Computed values

crystal, symmetry, case, lab value, theory, result
Ag2HgBr4 (silver tetrabromomercurate), "Cmmm, orthorhombic", -, -, DFT-PBEsol, net spin moment 0.00 μB per atom
Th4SnI4, "Ibam, orthorhombic", -, -, r2SCAN+rVV10, largest local moment 0.05 μB; μ_0M_s 0.01 T; magnitude of the spin polarization at the Fermi level 16 %
PaRu3B, Pm-3m, -, -, DFT-r2SCAN, crystallographic density Dx 12.45 g/cm3; cohesive energy of the solid 6.92 eV per atom; Fermi-level density of states 0.327 per eV per atom
Eu5Ge3, I4/mcm, -, -, DFT-PBE, largest local moment 6.79 μB; μ_0M_s 1.77 T; magnitude of the spin polarization at the Fermi level 91 %; energy of the lowest non-ferromagnetic order relative to the ferromagnetic state 12 meV per magnetic atom
Na3LiMn2O6, C2/m, -, -, r2SCAN+U, crystallographic density Dx 4.01 g/cm3; decomposition energy ΔEd (compound minus competing phases) -23 meV/atom
Cs3Y2Br9, "P-3m1, trigonal", -, -, DFT-HSE06, calculated band gap Eg 4.82 eV
orthorhombic Ca2Si, Pnma, -, -, r2SCAN+rVV10, net spin moment 0.00 μB per atom
CdPbPo2, "P-421m, tetragonal", -, -, r2SCAN+rVV10, ΔHf -0.24 eV per atom
Co8H, "R-3m, rhombohedral", -, -, DFT-r2SCAN, largest local moment 1.97 μB; μ_0M_s 0.00 T; magnitude of the spin polarization at the Fermi level 0.0 %; energy of the lowest non-ferromagnetic order relative to the ferromagnetic state -12 meV per magnetic atom
AgI2, "P-6m2, hexagonal", -, -, DFT-PBE, net spin moment 0.00 μB per atom
TaW4Ge2Si, "I4/mcm, tetragonal", -, -, DFT-r2SCAN, net spin moment 0.00 μB per atom
PaMnSi2, Pnma, -, -, DFT-r2SCAN, largest local moment 2.61 μB; μ_0M_s 0.00 T; magnitude of the spin polarization at the Fermi level 0.0 %; energy of the lowest non-ferromagnetic order relative to the ferromagnetic state -19 meV per magnetic atom
Rh6Si2B, "P-62m, hexagonal", -, -, DFT-r2SCAN, ΔHf -0.50 eV per atom
MnTa2O6, C2/m, -, -, DFT-PBE, "calculated smallest direct band-gap energy Eg,dir 2.14 eV"
Re3SbTe3, P-1, -, -, r2SCAN+rVV10, crystallographic density Dx 10.28 g/cm3; cohesive energy of the solid 4.94 eV per atom
Ba2Pt, "P-3m1, trigonal", -, -, DFT-r2SCAN, net spin moment 0.00 μB per atom
AgFeO(SO4), "C2/c, monoclinic", -, -, DFT-r2SCAN, cell volume per atom 11.9 Å³/atom
Mn2WF7, "C2/m, monoclinic", -, -, PBE with spin-orbit coupling in second variation, magneto-crystalline anisotropy coefficient K within GGA-PBE 7.66 MJ/m³; MAE per magnetic atom (PBE) 2.476 meV; μ_orb(PBE) of the highest-moment atom 0.008 μB
Cs3Tl3Cr2Se6, "P-62m, hexagonal", -, -, DFT-PBE, cell volume per atom 38.9 Å³/atom
Tl2SnTe2, P-1, no spin, -, r2SCAN+rVV10, crystallographic density Dx 7.84 g/cm3; cohesive energy of the solid 2.93 eV per atom
U2PN, "P63/mmc, hexagonal", -, -, r2SCAN+rVV10, cell volume per atom 18.3 Å³/atom
NiPoF6, I4/m, -, -, r2SCAN+U, net spin moment 0.00 μB per atom
Hg3AsSe4Br, "P63mc, hexagonal", -, -, HSE06+D3, "calculated smallest direct band-gap energy Eg,dir 2.23 eV; crystallographic density Dx 7.54 g/cm3; decomposition energy ΔEd (compound minus competing phases) -11 meV/atom"
LaPtSi, "I41md, tetragonal", -, -, DFT-r2SCAN, crystallographic density Dx 9.02 g/cm3; decomposition energy ΔEd (compound minus competing phases) -62 meV/atom; cohesive energy of the solid 6.01 eV per atom; Fermi-level density of states 0.63 per eV per atom
HfZr2Ir3Sb3, Imm2, -, -, DFT-r2SCAN, ΔHf -1.09 eV per atom
wolframite-type MnMoO4, P2/c, -, MnMoO4 (C2/m): volume 14.23 Å³/atom (diffraction), r2SCAN+rVV10, cell volume per atom 11.0 Å³/atom
SrAlSiN3, Cc, -, -, DFT-HSE06, "calculated smallest direct band-gap energy Eg,dir 4.73 eV"
infinite-layer SrCuO2, P4/mmm, -, -, a test of r2SCAN's magnetic order (no splitting calculated), average altermagnetic splitting ⟨ΔE⟩ from HSE06 0.000 eV
LiAuF4 (lithium tetrafluoroaurate), "C2/c, monoclinic", -, -, DFT-r2SCAN, crystallographic density Dx 5.80 g/cm3; cohesive energy of the solid 3.32 eV per atom
H3POF6, "R3, rhombohedral", -, -, DFT-PBE, cell volume per atom 13.0 Å³/atom
Rb2ZnCo2Se4, P42/nnm, -, -, DFT-r2SCAN, ΔHf -0.82 eV per atom
RbTlSe2, I-42d, -, -, DFT-PBE, crystallographic density Dx 4.93 g/cm3; decomposition energy ΔEd (compound minus competing phases) 16 meV/atom; cohesive energy of the solid 2.64 eV per atom